Benchmark for Zn2SiO4 phase II

### Lattice constant a
| source | value | notes |
|---|---|---|
| HSE06 hybrid DFT | 7.039 Å | calculated |
| DFT (PBE) | 7.123 Å | calculated |
| DFT (PBEsol) | 7.033 Å | calculated |
| r2SCAN meta-GGA | 7.013 Å | calculated |
| experiment | 7.007 Å | diffraction structure refinement |

### Lattice constant c
| source | value | notes |
|---|---|---|
| r2SCAN meta-GGA | 6.442 Å | calculated |
| DFT (PBEsol) | 6.437 Å | calculated |
| DFT (PBE) | 6.518 Å | calculated |
| HSE06 hybrid DFT | 6.474 Å | calculated |
| experiment | 6.464 Å | diffraction structure refinement |